CO2 (Pbcn), under an applied pressure of 3 GPa by TASK -> calculated smallest valence-to-conduction band gap at the same k-point 9.242 eV
Sr2SnO4 (P4_2/ncm), (001)-plane biaxial strain: +3.6%, cell clamped out of plane by DFT-HSE06 -> calculated smallest valence-to-conduction band gap at the same k-point 3.978 eV; vs expt.: unstrained Sr2SnO4 (Cmce): optical gap 4.6 eV (roughly, at an unstated temperature, by optical absorption)
C6H10BrNPbS2 (P-1) by DD-PBE0 -> calculated smallest valence-to-conduction band gap at the same k-point 4.985 eV
andalusite (Al2SiO5), +3.6% [100]/[001] shear strain by DFT-HSE06 -> calculated smallest valence-to-conduction band gap at the same k-point 6.817 eV; vs expt.: unstrained Al2SiO5 (andalusite, Pnnm): band gap 9.2 eV (300 K, normal-incidence specular reflectance)
Ag2HgSiS2Se2 (C2) by PBEsol+D3(BJ) -> calculated smallest valence-to-conduction band gap at the same k-point 0.438 eV
ordered In0.75Al0.25P0.75As0.25 (Cm) by HSE06@PBE -> calculated smallest valence-to-conduction band gap at the same k-point 1.589 eV
FeSe2 (C2/m) by DFT (LDA) (remark: doubtful: the gap is so narrow that the bands may be crossed or inverted) -> calculated smallest valence-to-conduction band gap at the same k-point 0.225 eV
ordered ZnS0.625Se0.25Te0.125 (P3m1) by rMS-RPBEl -> calculated smallest valence-to-conduction band gap at the same k-point 0.457 eV
Cd2AuGaSe4 (I-42m), fixed Mg2AuGaSe4 cell by DFT-HSE06 -> calculated smallest valence-to-conduction band gap at the same k-point 0.927 eV
ordered In0.6Al0.3Ga0.1P (Pm), ε_biax = -1.5% in the (100) plane by DFT-HSE06 -> calculated smallest valence-to-conduction band gap at the same k-point 1.909 eV, m_h* (harmonic average over directions) 0.271 m_0, total energy per atom referenced to zero strain 5.139 meV atom⁻¹, average in-plane normal stress (+ tensile, − compressive) -2.520 GPa
ordered Zr0.5Ti1.5Pd2InSb (C2) by r2SCAN0 -> calculated smallest valence-to-conduction band gap at the same k-point 1.423 eV
wurtzite GaAs, ε_biax = +1.5% in the (11-20) plane by MN15 -> calculated smallest valence-to-conduction band gap at the same k-point 2.353 eV; vs expt.: unstrained GaAs (cubic, F-43m): band gap 1.4 eV (298 K)
CaV2O6 (C2/m), ε_biax = -1.2% in the (001) plane by vdW-DF2 -> calculated smallest valence-to-conduction band gap at the same k-point 2.808 eV
C10H8Br2F2N2Pd (P-1), under an applied pressure of 0.5 GPa by optPBE-vdW -> calculated smallest valence-to-conduction band gap at the same k-point 2.048 eV
ordered AlP0.4As0.6 (I-4m2), under an applied pressure of 2 GPa by DFT-HSE06 -> calculated smallest valence-to-conduction band gap at the same k-point 2.234 eV, median energy of optical transitions 5.641 eV
C8H6O4 (P-1) by PBEsol0 -> calculated smallest valence-to-conduction band gap at the same k-point 4.413 eV